{"formula": "CsSbP2S6", "sg": "P21", "xc": "DFT (r2SCAN)", "net magnetization [Bohr magnetons per atom]": 0.0}
{"formula": "PrZrO2N", "sg": "P21/c", "xc": "DFT (r2SCAN)", "theoretical density [g/cc]": 6.62, "ΔE vs. competing phases [meV/atom]": 25}
{"formula": "Bi2ScO4Br", "sg": "P4/mmm", "xc": "DFT (r2SCAN)", "zero-frequency permittivity ε(0) used in polaron modelling": 26.8}
{"formula": "trigonal SbI3", "xc": "r2SCAN+D3, averaged at 300 K", "⟨mh*⟩ [m0]": 2.381}
{"formula": "Cs2HfCl6", "sg": "P-3m1", "xc": "hybrid DFT (HSE06)", "calculated energy gap [eV]": 5.5, "experimental value": "Cs2HfCl6 (Fm-3m): optical gap 5.6 eV (powder, photoluminescence excitation maximum of the intrinsic 375 nm emission)"}
{"formula": "Rh2IrZnAl2", "sg": "P4/mmm", "xc": "DFT (r2SCAN)", "electrical resistivity of a square nanowire 8 nm wide at 300 K (r2SCAN) [μΩ-cm]": 18.6}
{"formula": "Cs2CrCl6", "sg": "Fm-3m", "xc": "r2SCAN+rVV10", "E_f [eV/atom]": -1.8}
{"formula": "HfSiTe", "sg": "P4/nmm", "xc": "DFT-PBEsol", "theoretical density [g/cc]": 8.78, "total DOS at the Fermi energy [per eV per atom]": 0.20, "experimental value": "density 8.47 g/cm³ (calculated from lattice parameters)"}
{"formula": "CaCu2Si2", "sg": "I4/mmm", "xc": "DFT-PBEsol", "twice the first moment of the Eliashberg function α²F(ω) [meV²]": 216, "logarithmically averaged phonon energy ħω_log [meV]": 21.7}
{"formula": "β-MgAgSb", "case": "share: 35", "xc": "HSE06 with 35% exact exchange", "HSE06 band gap with 35% exact exchange [eV]": 0.00, "experimental value": "MgAgSb (I-4c2): band gap 0.16 eV (estimate from experiment)"}
{"formula": "Li2LaIn", "sg": "Fm-3m", "xc": "r2SCAN, at 300 K with vibrations", "mean atomic volume at T = 300 K (r²SCAN, lattice vibrations included) [Å³ per atom]": 23.08}
{"formula": "SrGa6", "sg": "P4/mmm", "xc": "DFT (r2SCAN)", "net magnetization [Bohr magnetons per atom]": 0.0}
{"formula": "BaZnPb", "sg": "P63/mmc", "xc": "DFT (r2SCAN)", "remark": "only rough, in a semimetal", "second-highest principal plasma energy divided by the highest": 1}
{"formula": "MoSeS", "sg": "Pm", "xc": "DFT (r2SCAN)", "net magnetization [Bohr magnetons per atom]": 0.0}
{"formula": "NaLiS", "sg": "P213", "xc": "vdW-DF3-opt2", "theoretical density [g/cc]": 1.70}
{"formula": "Ta2MoS6", "sg": "P3m1", "xc": "rev-vdW-DF2", "E_f [eV/atom]": -1.1}
{"formula": "YAlO3", "sg": "R-3c", "xc": "DFT (r2SCAN)", "E_f [eV/atom]": -3.6, "experimental value": "YAlO3 (perovskite, Pnma): formation enthalpy -1813.4 kJ/mol (298 K)"}
{"formula": "cubic perovskite CsCaBr3", "sg": "Pm-3m", "xc": "DFT (r2SCAN)", "theoretical density [g/cc]": 3.68, "ΔE vs. competing phases [meV/atom]": -14, "E_coh per atom [eV/atom]": 3.61, "experimental value": "CsCaBr3 (Pm-3m): density 3.72 g/cm³ (Eu2+-doped)"}
{"formula": "Lu2Hf2TaAg3", "sg": "P4/nmm", "xc": "DFT (r2SCAN)", "atomic volume [Å³ per atom]": 21}
{"formula": "Ni2Zn3Ge", "sg": "Fd-3m", "xc": "DFT (r2SCAN)", "calculated energy gap [eV]": 0.0}
{"formula": "ordered Sn0.5Ge0.5I2", "sg": "P2/c", "xc": "HSE06+D3", "calculated Eg^dir [eV]": 2.27, "calculated band gap including spin-orbit coupling [eV]": 2.10, "theoretical density [g/cc]": 5.31, "ΔE vs. competing phases [meV/atom]": 8}
{"formula": "Rb2TiO3", "sg": "Cmce", "xc": "r2SCAN+rVV10", "net magnetization [Bohr magnetons per atom]": 0.0}
{"formula": "Y3PS3", "sg": "I4132", "case": "temperature: 300", "xc": "Boltzmann equation in PET-MAD, on a structure that the potential relaxed and DFT didn't", "average κL at 300 K (MLIP, BTE) [W m⁻¹ K⁻¹]": 4.06, "κL along the highest-κL direction (BTE, MLIP, 300 K) [W m⁻¹ K⁻¹]": 4.06, "κL along the lowest-κ direction at 300 K (MLIP, BTE) [W m⁻¹ K⁻¹]": 4.06, "κL,max/κL,min at 300 K (MLIP, BTE)": 1.00, "mean phonon thermal conductivity κph at 300 K for isotopically pure material (Boltzmann transport, machine-learned force field) [W m⁻¹ K⁻¹]": 4.06, "mean frequency-normalised phonon linewidth at 300 K from MLIP-based Boltzmann transport [%]": 1.0}
{"formula": "FeNiP4", "sg": "P2/m", "xc": "r2SCAN+rVV10", "theoretical density [g/cc]": 5.01, "E_coh per atom [eV/atom]": 4.45, "total DOS at the Fermi energy [per eV per atom]": 0.139}